TaZr4ScSi4 in P4/m was studied in HSE, where its theoretical energy band gap equals 0.00 eV.

Y2B3C in Imm2 was studied in vdW-DF-cx, where its theoretical energy band gap equals 0.00 eV.

Within HSE, MgSrSe2 in R3m (in the CaMgSe2 lattice) is found to have a theoretical energy band gap of 2.97 eV.

Within HSE, ZrScLa2P4 in P2/m (in the Y2ScZrP4 lattice) is found to have a theoretical energy band gap of 0.00 eV.

Within GGA-PBEsol, Ti2N2O in I4/mmm (in the Zr2N2O lattice) is found to have a theoretical energy band gap of 0.71 eV.

Au4Sr4As3P in Imm2 ((001) in-plane biaxial strain of -1.5%) was studied in r²SCAN, where its theoretical energy band gap equals 0.42 eV.

In the lab, Zn2MgO3 (alloy, P63mc) shows a band gap of 3.99 eV (film, optical transmission). Zn2MgO3 in P3m1 ((0001) in-plane biaxial strain of +1%) was studied in HSE, where its theoretical energy band gap equals 2.82 eV.

Within r²SCAN, MgCa2AsSb in Cmc2_1 is found to have a theoretical energy band gap of 1.40 eV.

In2NaCsBr4 in P2/m was studied in EV93, where its theoretical energy band gap equals 2.32 eV.

TiAgCuFr2S4 in C222 was studied in HSE, where its theoretical energy band gap equals 2.54 eV.

ZrHfSc2N2O4 in C2 was studied in HSE, where its theoretical energy band gap equals 3.47 eV.

When PdSe2 (orthorhombic, Pbca) is measured, the band gap is 0.4 eV (polycrystal, thermal gap, p-type). Within SCAN, 1T-palladium diselenide (ε_[0001] = +2%, uniaxial) is found to have a theoretical energy band gap of 0.00 eV.

Sn5S2Se3 in Immm was studied in GGA-PBEsol, where its theoretical energy band gap equals 0.00 eV.

Within DD-r2SCANH, CdBaOPo in P6_3mc is found to have a theoretical energy band gap of 1.94 eV.

Within GGA-PBEsol, Mn2TaHf in P4/mmm (remark: doubtful: it relaxed to a cell whose proportions differ from the given one's by over 8%) is found to have a theoretical energy band gap of 0.00 eV.

InAlAsSb in P-4m2 was studied in LDA (remark: doubtful: the gap is so narrow that the bands may be crossed or inverted), where its theoretical energy band gap equals 0.04 eV.

AgTi2 in I4/mmm was studied in GGA-PBEsol, where its theoretical energy band gap equals 0.00 eV.

AlZnScO4 in R3m (ε_[0001] = +1.2%, uniaxial) was studied in DD-RSH-CAM, where its theoretical energy band gap equals 6.54 eV.

Within HSE, AgCsH2I4 in I422 (in the CsKH2I4 lattice) is found to have a theoretical energy band gap of 1.83 eV.

Within r²SCAN, Tl2La3 in Immm is found to have a theoretical energy band gap of 0.00 eV.

AlCuPdRh in F-43m (P = 6 GPa) was studied in HSE, where its theoretical energy band gap equals 0.00 eV.

Within HSE, TiMnGa2 in P4/mmm is found to have a theoretical energy band gap of 0.00 eV.

PbTlKI4 in Cm was studied in PBE0, where its theoretical energy band gap equals 3.69 eV.

When unstrained GaInO3 (β-Ga2O3 type, C2/m) is measured, the band gap is 3.3 eV (approximate). hexagonal GaInO3 (strained +1.5% in shear between [0001] and [11-20]) was studied in HSE12, where its theoretical energy band gap equals 3.79 eV.